{"formula": "tetragonal ZrTaC₂", "sg": "P4/mmm, #123", "xc": "PBEsol", "E_f [eV/atom]": -0.82}
{"formula": "orthorhombic Ni₃Pd", "sg": "Cmmm, #65", "case": "external pressure of 8 GPa", "xc": "MEAM (force field)", "V/N [Å3/atom]": 11.7}
{"formula": "cubic BaSnN₃", "sg": "Pm3̄m, #221", "xc": "r2SCAN", "remark": "without LO-TO splitting", "top zone-centre optical mode [cm-1]": 645}
{"formula": "cubic gallium arsenide", "xc": "HSE06@PBE", "theoretical lowest direct band-gap energy E_dir [eV]": 1.096, "observed": "band gap 1.42 eV (zincblende, 298 K)"}
{"formula": "rhombohedral Li₂BiSbO₆", "sg": "R3, #146", "xc": "revTPSS", "theoretical energy band gap [eV]": 1.90}
{"formula": "orthorhombic AuBiCl₄", "sg": "Cmmm, #65", "case": "external pressure of 6 GPa", "xc": "SevenNet-0+D3(BJ) (machine-learned potential)", "V/N [Å3/atom]": 25.2}
{"formula": "trigonal HfTi₂WN₄", "sg": "P3m1, #156", "case": "external pressure of 4.5 GPa", "xc": "PBE", "V/N [Å3/atom]": 10.1}
{"formula": "Sn5C4Ge", "sg": "R3m", "case": "at 10 GPa", "xc": "LDA", "near-Fermi-level density of states (DOS, window half-width ≈ 0.2 eV) [states/eV per atom]": 0.172}
{"formula": "tetragonal molybdenum digermanide", "case": "external pressure of 3 GPa", "xc": "PW91", "near-Fermi-level density of states (DOS, window half-width ≈ 0.2 eV) [states/eV per atom]": 0.245, "average Fermi velocity [10⁵ m/s]": 3.876}
{"formula": "InGaAl2O6", "sg": "R3", "case": "+1.5% uniaxial strain along [1-100]", "xc": "PBE", "strain energy per atom [meV atom⁻¹]": 1.831, "uniaxial stress (+ tensile, − compressive) [GPa]": 3.878}
{"formula": "rhombohedral Ti₄Cr₂AlSn", "sg": "R3̄m, #166", "xc": "vdW-DF-C09", "theoretical energy band gap [eV]": 0.00}
{"formula": "pyrochlore yttrium hafnate", "case": "-1% uniaxial strain parallel to [001]", "xc": "SevenNet-0 (machine-learned potential)", "V/N [Å3/atom]": 13.2}
{"formula": "Ruddlesden-Popper strontium orthotitanate", "sg": "I4/mmm, #139", "xc": "PBEsol", "V/N [Å3/atom]": 13.4, "observed": "volume 13.58 Å³/atom (diffraction)"}
{"formula": "Li2Au3Cl6", "sg": "C2/m", "xc": "PBE", "density [g/cm3]": 4.982, "average nearest-neighbor distance [Å]": 2.368, "a [Å]": 7.999, "lattice parameter b [Å]": 6.929, "lattice parameter c [Å]": 9.940, "lattice angle β of the conventional cell [°]": 98.42}
{"formula": "rhombohedral Ge₂SSe", "sg": "R3̄m, #166", "xc": "PBEsol", "V/N [Å3/atom]": 20.2}
{"formula": "trigonal Zn₃SSeTe", "sg": "P3m1, #156", "case": "+1.5% (0001) biaxial strain", "xc": "LDA", "remark": "doubtful: the gap is so narrow that the bands may be inverted", "directional harmonic mean hole mass ⟨1/mh*⟩⁻¹ [mₑ]": 0.153}
{"formula": "FeNbSe4", "sg": "P-6m2", "case": "+0.75% uniaxial strain along [11-20]", "xc": "LDA", "magnetic moment [Bohr magnetons per atom]": 0.24}
{"formula": "monoclinic RuCo₂Cu", "sg": "Cm, #8", "xc": "PBE", "V/N [Å3/atom]": 12.0}
{"formula": "tetragonal CuGaSi", "sg": "P4/nmm, #129", "case": "(001) biaxial strain, ε∥ = -4.5%, ε⊥ = 0", "xc": "PET-MAD-S 1.6 (machine-learned potential)", "strain energy per atom [meV atom⁻¹]": 46.78, "average in-plane stress (tensile positive) [GPa]": -11.97}
{"formula": "A15 triniobium aluminide", "xc": "PET-OMAD-S (machine-learned potential)", "E_f [eV/atom]": -0.18, "observed": "formation enthalpy -77 kJ/mol, or -0.2 eV/atom (powder, 298 K, Knudsen effusion vapour pressure)"}
{"formula": "orthorhombic HfTiSi₂", "sg": "Cmmm, #65", "xc": "PBE", "remark": "doubtful: it includes the strain energy of another functional's geometry", "E_f [eV/atom]": -0.47}
{"formula": "molybdenum ditelluride", "case": "free-standing 2D crystal", "xc": "PBEsol", "lowest optical phonon frequency at Γ (imaginary shown as negative) [cm-1]": 117.8}
{"formula": "moissanite-6H (silicon carbide)", "case": "starting from the P63mc structure", "xc": "PET-MAD-S 1.6+D3(BJ) (machine-learned potential)", "total energy with respect to the P3m1 structure [meV atom⁻¹]": -1.33}
{"formula": "orthorhombic SrCaO₂", "sg": "Pnma, #62", "xc": "PBE", "theoretical energy band gap [eV]": 3.23}